We ran hybrid DFT (HSE06) on TaW2B6 (R-3m) (uniaxial strain ε = -1.5% along [11-20]) and found that its lowest zone-center optical phonon frequency (negative if imaginary) is 100.1 cm-1.
We ran optB86b-vdW on Zr5Zn (P-62m) and found that its average DOS within approximately ±0.2 eV of the Fermi level is 0.987 states/eV per atom.
When Li2CdSnBr6 (R3) is calculated with DFT (r2SCAN), the bulk modulus B0 is 26 GPa.
We ran DFT (PBEsol) on Ga2Al3P4As (Imm2) (under biaxial strain of +2.4% in the (010) plane, other dimensions fixed) and found that its ε(0) is 12.1.
When Ba2Zn2Sb2O (P6_3/mmc) is calculated with r²SCAN+D3(BJ)-ATM, the electron effective mass is 0.27 mₑ.
When Cu2GeS2Se (Imm2) is calculated with r²SCAN+D3(BJ)-ATM, the V/N is 19.1 Å3/atom.
When TaNi (P4/mmm) is calculated with r²SCAN+rVV10, the formation enthalpy is -0.13 eV/atom.
When barium monosilicide (Cmcm) is calculated with MS-B86bl, the average DOS within approximately ±0.2 eV of the Fermi level is 0.237 states/eV per atom.
When CuHg2AlTe4 (I-42m) is calculated with DFT (LDA), the electron effective mass is 0.03 mₑ.
We ran DFT (r2SCAN) on Mg2CdSe3 (Cc) and found that its mean Se–neighbor distance (4 nearest neighbors) is 2.602 Å.
We ran hybrid DFT (HSE06) on ScGa2Al2N5 (R3m) and found that its lowest zone-center optical phonon frequency (negative if imaginary) is 67.17 cm-1.
Experiment gives CuV2O6 (P-1) a = 3.543 Å (diffraction, on the paper's own axes). When CuV2O6 (P-1) (-0.5% uniaxial strain along [001]) is calculated with hybrid DFT (HSE06), the length of lattice vector a is 3.601 Å, the b lattice parameter is 5.063 Å, the unit-cell parameter c is 6.760 Å, the mass density is 3.686 g/cm^3, the avg. NN distance rNN is 1.718 Å and the shortest bond length from V to its first coordination sphere is 1.629 Å.
We ran DFT (LDA) on RbCu4P3 (R-3m) and found that its V/N is 16.9 Å3/atom.
When In3AlAs4 (Amm2) (in the unit cell of In3AlP4) is calculated with hybrid DFT (HSE06), the calculated E_gap is 1.51 eV.
When RuRhGa2 (P4/mmm) is calculated with hybrid DFT (HSE06) (remark: doubtful: it includes the strain energy of another functional's geometry), the formation enthalpy is -0.75 eV/atom.
We ran SevenNet-0+D3(BJ) (machine-learned potential) on In7PAs6 (R3m) (+2% uniaxial strain along [11-20]) and found that its lowest zone-center optical phonon frequency (negative if imaginary) is 22.75 cm-1.
When Li2TiCl6 (R-3) is calculated with HSE06+D3, the V/N is 21.7 Å3/atom.
We ran DFT (PBEsol) on AcInSe2 (P2_1/m) (in the unit cell of AcInTe2) and found that its lowest zone-center optical phonon frequency (negative if imaginary) is 27.56 cm-1, its mean high-frequency relative permittivity is 10.21 and its direction-averaged n(0) is 3.195.
We ran DFT (r2SCAN) on CaYS2 (P6_3/mmc) and found that its average DOS within approximately ±0.2 eV of the Fermi level is 0.343 states/eV per atom.
We ran DFT (r2SCAN) on Ti2CGe MAX phase (P63/mmc) (+1.5% biaxial strain in the (10-10) plane) and found that its average DOS within approximately ±0.2 eV of the Fermi level is 0.405 states/eV per atom, its elastic strain energy is 6.488 meV per atom and its mean in-plane stress σ∥ (positive = tensile) is 5.042 GPa.
We ran hybrid DFT (HSE06) on In2GaAlSb3As (P1) and found that its formation enthalpy is -0.28 eV/atom.
When La2YO3 (P-3m1) (ε_biax = -1.2% in the (0001) plane) is calculated with hybrid DFT (HSE06), the average DOS within approximately ±0.2 eV of the Fermi level is 0.397 states/eV per atom, the elastic strain energy is 2.358 meV per atom and the mean in-plane stress σ∥ (positive = tensile) is -1.994 GPa.
When RbOsF6 (R-3) (in the unit cell of KOsF6) is calculated with hybrid DFT (HSE06), the lowest zone-center optical phonon frequency (negative if imaginary) is 63.76 cm-1.
We ran DFT (r2SCAN) on Al2CS (I-42d) (remark: doubtful) and found that its directionally averaged hole effective mass (harmonic mean) is 0.519 mₑ.
When K4PdP2S8 (P-1) is calculated with hybrid DFT (HSE06), the V/N is 27.5 Å3/atom.
When LaYPd2O5 (Pm) is calculated with WC (remark: doubtful: it includes the strain energy of another functional's geometry), the La2Pd2O5–Y2Pd2O5 mixing energy (P42/m endmembers as reference) is 8.381 meV per atom.
When SnPb2S2I2 (C2/m) is calculated with r²SCAN+SOC, the formation enthalpy is -0.62 eV/atom.
We ran PET-MAD-S 1.6 (machine-learned potential) on rock-salt scandium monosulphide (uniaxial strain ε = -0.75% along [001]) and found that its lowest zone-center optical phonon frequency (negative if imaginary) is 321.9 cm-1.
When VTaP2 (Pmc2_1) is calculated with DFT (r2SCAN), the intrinsic resistivity at 300 K is 70.7 micro-ohm cm.
We ran DFT (PBEsol) on Cd2HfO4 (C2/m) and found that its electron effective mass is 0.27 mₑ.
We ran MACE-MPA-0 (machine-learned potential) on CuAuSn (I4/mmm) and found that its formation enthalpy is -0.09 eV/atom.
When V2Pd5Pt (I4/mmm) is calculated with hybrid DFT (HSE06) (remark: not the ground state), the calculated E_gap is 0.00 eV.